Sc2Zr3Pt3 [P63/mcm] was studied in r2SCAN meta-GGA, where its volume per atom equals 19.5 A^3/atom.
rhombohedral ZrCl [R-3m] was studied in r²SCAN+rVV10, where its ΔH_f equals -1.58 eV per atom. In the lab, it shows a formation enthalpy of -63 kcal/mol (single crystal, 298.15 K).
ZnTe doped to 10^16.8 cm⁻³ with phosphorus, grown at 750 °C in 10^0 bar of hydrogen with the anion chemical potential a fraction 0.15 of the way from the anion-poor to the anion-rich limit, and subsequently annealed at 400 °C was studied in VASP (PBEsol with hybrid band edges), where its log10 p (cm^-3) equals 16.78, its decimal logarithm of the compensation charge density in cm⁻³ equals 13.68 and its supersaturation in energy terms equals -0.833 eV.
The (102) surface of ThCuAsP [P4/nmm] was studied in r2SCAN meta-GGA (remark: on (102), nearest to As and Th), where its energy barrier for NH3 dissociation from the molecularly adsorbed state (r²SCAN) equals 0.59 eV, its transition-state energy E_TS for dissociative adsorption of NH3 (r²SCAN) equals -0.46 eV and its r²SCAN co-adsorption energy of adjacent NH3 fragments equals -1.56 eV.
Si: silicon with 1 B added and 3 Si removed, in charge state −2, structure f5aa0b was studied in our DFT code (PBEsol), where its energy relative to the starting structure equals 0.13 eV.
Within r²SCAN+rVV10, tetragonal AgPb3Se4 [I4/mcm] is found to have a magnetization M of 0.00 μB per atom.
orthorhombic CsCuO [Cmcm] was studied in r²SCAN+rVV10, where its magnetization M equals 0.00 μB per atom.
Within our DFT code (r²SCAN), GaAs grown at 475 °C (anion share 0.7) with Mg at a doping level of 10^19.1 cm⁻³ is found to have a log10 p (cm^-3) of 19.10, an acceptor level E_A of 0.0208 eV, a decimal logarithm of the compensation charge density in cm⁻³ of 12.5 and a supersaturation in energy terms of 0.158 eV.
A H interstitial (H_i) in MnP-type NiSi [Pnma] was studied in r2SCAN meta-GGA, where its E_b of one added H atom equals -1.13 eV, its effective volume of one added hydrogen atom equals 3.2 Å3 and its change in the cell's net magnetic moment due to a single hydrogen interstitial equals 0.00 μB.
Te replacing I (Te_I) in rhombohedral NaSr6N3I4 [R-3m] was studied in r²SCAN+rVV10, against HSE06's band edges, where its donor ionization energy ΔE_D from the conduction band edge equals 2.20 eV, its acceptor CTL w.r.t. VBM equals 0.60 eV and its ionization energy of the deepest defect level, measured from the nearer band edge equals 0.60 eV.
The (061) surface of W5B2 [Cmmm] was studied in r2SCAN meta-GGA, where its vacuum work function equals 4.87 eV.
Within r2SCAN meta-GGA, tetragonal Mo3Ge4Si2 [I4/mmm] is found to have a volume per atom of 14.5 A^3/atom.
A H interstitial (H_i) in defect chalcopyrite CdAl2S4 was studied in r²SCAN, against HSE06's band edges, where its donor level of interstitial hydrogen below the conduction-band minimum equals 1.22 eV, its acceptor CTL w.r.t. VBM equals 2.72 eV and its ionization energy of the deepest defect level, measured from the nearer band edge equals 1.22 eV.
Within PET-MAD, monoclinic YZrSi2 [P21/m] (temperature: 1200) is found to have an average coefficient of linear thermal expansion between 300 K and 1200 K from MD simulations using a universal machine-learning potential of 11.2 ppm/°C and a thermal expansion anisotropy (max − min over the cell axes) from 300 K to 1200 K in MD with a universal interatomic potential of 15.6 ppm/°C.
Within r2SCAN meta-GGA, monoclinic CaHPO4 [Cc] is found to have a volume per atom of 10.8 A^3/atom. As measured, CaHPO4 (P1) has a volume of 11.05 Å³/atom (diffraction).
Li3VO4 [Pmn21] was studied in r2SCAN meta-GGA, where its density ρ equals 2.68 g/cm^3, its energy above the lowest-energy combination of other phases equals -155 meV/atom and its cohesive energy E_c equals 5.14 eV per atom.
monoclinic KBa2Br5 [P21/c] was studied in r2SCAN meta-GGA, where its ΔH_f equals -2.40 eV per atom.
Within the study of a defect (r²SCAN+rVV10, against HSE06's band edges, with one trapped carrier's self-interaction removed), Zn replacing Al (Zn_Al) in tetragonal Al2TeS2 [I41md] is found to have an energy of formation of the defect with the Fermi energy at the gap centre, in the growth limit that favours it of 0.41 eV.
Within PBE hop and exchange barriers with kinetic Monte Carlo, the Rh(100) surface at 570 K under an incident Rh flux of 0.05 ML/s is found to have an atoms exchanged into the seed of 0.0 %.
Within r2SCAN meta-GGA, tetragonal NpPo2 [P4/nmm] is found to have a volume per atom of 33.7 A^3/atom.
The (001) surface of NpPt2Si2 [P4/nmm] was studied in RPBE, where its H adsorption energy (RPBE) equals -0.39 eV, its DFT-RPBE CO adsorption energy equals -1.63 eV and its difference in adsorption energy (H minus CO) calculated with the RPBE functional equals 1.24 eV.
A (20-1)-oriented surface of monoclinic SiAs [C2/m] was studied in r²SCAN+rVV10, where its semilocal electron affinity χ = E_vac − E_C equals 3.95 eV and its semi-local DFT ionization potential (IP) equals 4.80 eV.
Within our DFT code (r²SCAN), BP doped to 10^19.6 cm⁻³ with beryllium, grown at 1100 °C in 10^−1 bar of hydrogen with the anion chemical potential a fraction 0.5 of the way from the anion-poor to the anion-rich limit, and subsequently annealed at 700 °C (remark: in holes, at the solubility limit) is found to have a log10 of the doping limit per cubic centimeter of 19.13.
HfN on 1.8 nm HfO2 and 0.7 nm SiO2, cap plane with 1 Zr, oxygen plane with 3 vacant, contact plane with 4 vacant was studied in PBEsol interface line-up with HSE06 oxide band edges, where its metal gate EWF equals 3.94 eV.
Within a learned potential, on slabs that it relaxed and DFT didn't, BaYSb [I4/mmm] (face: (0 0 1)) is found to have a ⟨γ⟩_Wulff (MLIP-relaxed slabs, not DFT-relaxed) of 0.57 J/m2, a fractional contribution of the dominant facet family to the Wulff surface area, using MLFF-relaxed rather than DFT-relaxed slabs of 47 %, a Wulff shape flatness (MLIP-relaxed slabs, no DFT relaxation) of 2.06, an elongation of the Wulff construction from slabs optimized with a machine learning interatomic potential but not with DFT of 1, a Wulff shape sphericity (MLIP-relaxed slabs, no DFT relaxation) of 0.84 and an area fraction of {001} facets in the Wulff shape (MLIP-relaxed slabs, no DFT relaxation) of 47 %.
trigonal HgGaIO6 [P312] was studied in r²SCAN+rVV10, where its volume per atom equals 12.4 A^3/atom.
Cd-doped InP (2×10¹⁶ cm⁻³) under +0.6% strain was studied in VASP (PBEsol) (remark: the next with an even envelope), where its splitting ΔE to the next level equals 24.7 meV.
Within HSE06 hybrid DFT, BeCN2 [Pbcm] is found to have a computed bandgap energy of 2.56 eV.
SnS grown at 400 °C (anion share 1) with Tl at a doping level of 10^18.53 cm⁻³ was studied in VASP (PBEsol with hybrid band edges) (remark: in holes, at the solubility limit), where its log10 of the doping limit per cubic centimeter equals 20.21.
RhTeI [P-3m1] was studied in r²SCAN+rVV10, where its computed bandgap energy equals 0.00 eV.
Within counterpoise-corrected MP2/CBS with CCSD(T) correction for pairs, the (HF)2(HCl)(HBr)(H2S) system is found to have a relative many-body contribution to the interaction energy of 32.5 %.
rhombohedral RbScO2 [R-3m] was studied in HSE06 hybrid DFT, where its computed bandgap energy equals 4.92 eV.